Calculated properties

| crystal | symmetry | case | functional | calculated smallest direct gap [eV] | experimental value |
|---|---|---|---|---|---|
| In₂GeHfO₇ | Cm, monoclinic | +3% (001) biaxial strain, out-of-plane dimension fixed | PBE | 1.826 | - |
| Rh₂S₃ | R3̄c, rhombohedral | pressurized to 1.5 GPa | HSE06@PBE | 1.332 | Rh2S3 (Pbcn) at ambient pressure: band gap = 0.8 eV (300 K, thermal activation) |
| Li₂TaNbO₆ | R3, rhombohedral | pressurized to 6 GPa | LDA | 3.600 | - |
| GeSi₂N₄ | Pm, monoclinic | +1.5% axial strain in the [010] direction | PBE | 3.490 | - |